When cubic zirconium dioxide (space group Fm-3m) (pressurized to 4 GPa) is calculated with SevenNet-0 (machine-learned potential), the average volume per atom is 11.2 Å3/atom. In experiments on ZrO2 (Fm-3m) at ambient pressure, the volume is 11.34 Å³/atom (diffraction).